Simulation summary

Q: What does r²SCAN+SOC give for YAgSeTe (R-3m, rhombohedral)?
A: The V/N is 27.3 Å^3/atom.

Task: estimate the LDA result for YPd<sub>2</sub>Al<sub>3</sub> (P6/mmm, hexagonal).
Answer: V/N 16.7 Å^3/atom

Q: What does MS0 give for Mg<sub>5</sub>SeS<sub>2</sub>Te<sub>2</sub> (Imm2, orthorhombic)?
A: The V/N is 27.4 Å^3/atom.

Task: estimate the HSE06 result for AgGaSe<sub>2</sub> (R-3m, rhombohedral).
Answer: V/N 20.4 Å^3/atom
As measured, AgGaSe2 (I-42d) has a volume of 24.42 Å³/atom (diffraction).

Q: What does r²SCAN+rVV10 give for IrPd (P4/mmm, tetragonal)?
A: The V/N is 14.3 Å^3/atom.

Task: estimate the SevenNet-0 (machine-learned potential) result for NaBaAgGeSe4 (I-4).
Answer: V/N 28.6 Å^3/atom

Task: estimate the rev-vdW-DF2 result for Hf<sub>2</sub>GaC (P6<sub>3</sub>/mmc, hexagonal).
Answer: V/N 16.1 Å^3/atom

Q: What does PBEsol give for Ga3AlPSb3 (Cm) (-1% biaxial strain in the (010) plane)?
A: The V/N is 26.0 Å^3/atom.

Task: estimate the PBEsol result for YCuOTe (P4/nmm, tetragonal) (at 5 GPa).
Answer: V/N 17.0 Å^3/atom

Task: estimate the PET-OMat-S (machine-learned potential) result for Ti3Ta2NbMn3Ru3 (Cmm2).
Answer: V/N 14.6 Å^3/atom

Task: estimate the r2SCAN result for In<sub>2</sub>ZnSnN<sub>4</sub> (Pm, monoclinic).
Answer: V/N 14.6 Å^3/atom

Q: What does r²SCAN+rVV10+SOC give for FeNi<sub>2</sub>Te<sub>4</sub> (C2/m, monoclinic)?
A: The V/N is 19.7 Å^3/atom.

Q: What does r²SCAN+rVV10 give for B2 TiIr?
A: The V/N is 14.8 Å^3/atom.
Measurements on TiIr (P4/mmm) find a volume of 15.21 Å³/atom (diffraction).

Task: estimate the r2SCAN result for GaSb<sub>4</sub>As<sub>5</sub> (Cm, monoclinic).
Answer: V/N 35.1 Å^3/atom

Q: What does r2SCAN give for CdHgMg<sub>4</sub>S<sub>6</sub> (P3m1, trigonal)?
A: The V/N is 23.7 Å^3/atom.

Task: estimate the SOGGA result for BaSrCu<sub>3</sub>O<sub>5</sub> (Amm2, orthorhombic).
Answer: V/N 13.7 Å^3/atom

Task: estimate the vdW-DF3-opt2 result for Zn<sub>3</sub>Ge (Pm-3m, cubic).
Answer: V/N 15.9 Å^3/atom

Q: What does vdW-DF give for InRbCs₂F₆ (No. 148)?
A: The V/N is 22.2 Å^3/atom.

Q: What does r2SCAN give for Cd<sub>3</sub>Hg<sub>3</sub>Se<sub>5</sub>Te (P3m1, trigonal)?
A: The V/N is 30.2 Å^3/atom.

Task: estimate the BLYP result for BaAg2SiTe3Se (Cm) (remark: doubtful: it relaxed to a cell whose proportions differ from the given one's by over 8%).
Answer: V/N 34.8 Å^3/atom

Task: estimate the Stillinger-Weber (force field) result for wurtzite HgS (P63mc).
Answer: V/N 25.1 Å^3/atom
When HgS (F-43m) is measured, the volume is 25.05 Å³/atom (diffraction).

Task: estimate the HSE06 result for GaIn3P3Sb (Cm).
Answer: V/N 26.4 Å^3/atom

Task: estimate the PBEsol result for LaCu<sub>2</sub>BiO<sub>2</sub>Se<sub>2</sub> (P4mm, tetragonal) (+1% biaxial strain in the (100) plane).
Answer: V/N 17.4 Å^3/atom

Task: estimate the PBEsol result for RuB<sub>2</sub> (Pmmn, orthorhombic).
Answer: V/N 8.8 Å^3/atom
Measurements on it find a volume of 8.97 Å³/atom (diffraction).